First-principles data

Task: estimate the PBE+D3(BJ) result for TiSnS₃Te in P3m1 (+1% equibiaxial strain in (0001)).
Answer: energy relative to the unstrained structure 1.595 meV per atom and average in-plane stress (tensile positive) 1.300 GPa

Q: What does PET-OMAD-S (machine-learned potential) give for Hf₄ZrN₅ in Immm?
A: The cell volume per atom is 11 Å³/atom.

Task: estimate the PET-OMAD-S (machine-learned potential) result for TiV₄Mo in F-43m.
Answer: lowest zone-center optical phonon frequency (negative if imaginary) 146.2 cm^-1

Q: What does PBE+U give for NaCoCrF₆ in P4₂nm?
A: The net magnetic moment μ is 0.7 μB per atom.

Q: What does DFT (PBEsol) give for Zn₂AsI in P-6m2 (under an applied pressure of 0.5 GPa)?
A: The cell volume per atom is 22 Å³/atom.

Task: estimate the rev-vdW-DF2 result for PbGe3SSe3 in Pm.
Answer: computed energy band gap 0.6 eV

Q: What does SevenNet-l3i5 (machine-learned potential) give for HgSnSiO in R3m (remark: without LO-TO splitting)?
A: The ω_max(Γ) is 547 cm^-1.

Q: What does DFT (PBEsol) give for 3C-SiC (+3% [110] uniaxial strain)?
A: The mass density is 3.152 g/cm^3, the average nearest-neighbor distance ⟨dNN⟩ is 1.889 angstrom, the distance from carbon to the closest atom in its first coordination shell is 1.889 angstrom, the longest C–X distance (X = first-shell neighbor) is 1.912 angstrom and the ⟨ε⊥⟩ is -0.480 %.
When unstrained SiC (β (3C), F-43m) is measured, the density is 3.21 g/cm³ (293 K).

Q: What does DFT (PBEsol) give for Sr₂HfTiO₆ in Pmm2 (+0.75% [100] uniaxial strain)?
A: The cell volume per atom is 13 Å³/atom.

Q: What does DFT (PBEsol) give for Hf₂N₂Te in P-3m1?
A: The electronic DOS in a window of about ±0.2 eV centered on the Fermi energy is 0.123 states/eV per atom, the VRH shear modulus G is 77.18 GPa, the Hill Young's modulus EH is 198.3 GPa, the elastic stiffness c11 is 266.4 GPa, the elastic stiffness c12 is 139.5 GPa and the elastic stiffness c13 is 84.16 GPa.

Q: What does MACE-MPA-0 (machine-learned potential) give for Hf₂Ni₃Si₄ in Cmce (+1% equibiaxial strain in (001))?
A: The cell volume per atom is 14 Å³/atom.

Q: What does DFT (PBE) give for C15b ZrNi₅?
A: The electronic DOS in a window of about ±0.2 eV centered on the Fermi energy is 1.167 states/eV per atom, the spin polarization near the Fermi level is -23.43 % and the maximum local spin moment is 0.277 Bohr magnetons.

Q: What does DFT (PBE) give for rorisite (CaFCl) in P4/nmm?
A: The cell volume per atom is 18 Å³/atom.
Experimentally, it has a volume of 17.23 Å³/atom (diffraction).

Task: estimate the PET-OMat-S (machine-learned potential) result for EuMnSb₂ in I4/mmm (remark: not the ground state).
Answer: E_form -0.5 eV/atom

Task: estimate the HSE06@PBE result for a two-dimensional structure of In₃GaTe₄ (biaxial strain ε∥ = +3%).
Answer: computed energy band gap 1.3 eV

Q: What does DFT (PBEsol) give for Sr₂ZrNbO₆ in P4/mmm (starting from the P4/mmm structure)?
A: The electronic DOS in a window of about ±0.2 eV centered on the Fermi energy is 0.212 states/eV per atom.

Task: estimate the DFT (PBEsol) result for SrCaAu4As4 in C2/m.
Answer: electronic DOS in a window of about ±0.2 eV centered on the Fermi energy 0.192 states/eV per atom

Task: estimate the DFT (PBEsol) result for CdZnSe2 in R3m (+3% biaxial strain in the (0001) plane).
Answer: cell volume per atom 26 Å³/atom

Task: estimate the PET-OMAD-S (machine-learned potential) result for PdS2 in Pa-3 (on the lattice of PdSe2).
Answer: lowest zone-center optical phonon frequency (negative if imaginary) 70.74 cm^-1

Task: estimate the DFT (PBE) result for Y2ScInN4 in R3m (-3% biaxial strain in the (0001) plane).
Answer: a-axis lattice constant 3.285 angstrom, cell parameter along the c axis 33.12 angstrom, mass density 6.335 g/cm^3, average nearest-neighbor distance ⟨dNN⟩ 2.325 angstrom, distance from indium to the closest atom in its first coordination shell 2.331 angstrom and longest In–X distance (X = first-shell neighbor) 2.357 angstrom

Q: What does r2SCAN meta-GGA give for Gd2Au2GaP in P-6m2 (remark: doubtful: it includes the strain energy of another functional's geometry)?
A: The E_form is -0.9 eV/atom.

Task: estimate the PBE+D3(BJ) result for CsCl in Fm-3m (on the lattice of RbCl) (remark: without LO-TO splitting).
Answer: ω_max(Γ) 143 cm^-1
Measurements on CsCl (Pm-3m) find a highest zone-centre phonon of 101 cm⁻¹ (film, far-infrared transmission).

Q: What does DFT (PBEsol) give for MgBi in P-6m2 (+1% biaxial strain in the (0001) plane)?
A: The cell volume per atom is 27 Å³/atom.

Task: estimate the r²SCAN+rVV10 result for ferroelectric LiNbO₃ (+2% [11-20] uniaxial strain).
Answer: computed minimum direct energy gap 3.801 eV
Measurements on unstrained LiNbO3 (R3c) find a smallest direct gap of 4.3 eV (single crystal, 298 K, direct transition).

Task: estimate the SevenNet-l3i5 (machine-learned potential) result for InB7P8 in Imm2 (remark: doubtful: it includes the strain energy of another functional's geometry).
Answer: E_form 0.3 eV/atom

Q: What does PET-OMAD-S (machine-learned potential) give for ZrSi₃O₈ in P3 (+0.8% [0001] uniaxial strain)?
A: The cell volume per atom is 19 Å³/atom.

Q: What does r2SCAN meta-GGA give for Pd₂SiGe in P2₁ (-3% axial strain along [010] at fixed cross-section) (remark: doubtful: it relaxed to a cell whose proportions differ from the given one's by over 8%)?
A: The electronic DOS in a window of about ±0.2 eV centered on the Fermi energy is 0.255 states/eV per atom, the energy relative to the unstrained structure is 12.41 meV per atom and the applied uniaxial stress (σ > 0 for tension) is -8.588 GPa.

Task: estimate the DFT (PBEsol) result for TaNbAsP in Imm2 (-0.5% biaxial strain in the (100) plane) (remark: doubtful: the k-mesh, or the interpolation on it, may be too coarse).
Answer: electronic DOS in a window of about ±0.2 eV centered on the Fermi energy 0.143 states/eV per atom

Task: estimate the WC result for YBiCr₂O₆ in R3.
Answer: net magnetic moment μ 0.6 μB per atom

Q: What does r2SCAN meta-GGA give for BaSrZr₂O₆ in P4/mmm?
A: The CBM effective mass is 0.51 m_e.

Q: What does DFT (PBEsol) give for rhombohedral BaTiO₃?
A: The a-axis lattice constant is 5.649 angstrom, the cell parameter along the c axis is 6.945 angstrom, the mass density is 6.052 g/cm^3 and the average nearest-neighbor distance ⟨dNN⟩ is 2.058 angstrom.
Measurements on it find a = 5.654, c = 6.953 Å (diffraction). Measurements on BaTiO3 (P4mm) find a density of 6.017 g/cm³.

Task: estimate the PET-OMat-S (machine-learned potential) result for Co₂As in P4/nmm.
Answer: cell volume per atom 12 Å³/atom
In the lab, Co2As (P-62m) shows a volume of 12.40 Å³/atom (diffraction).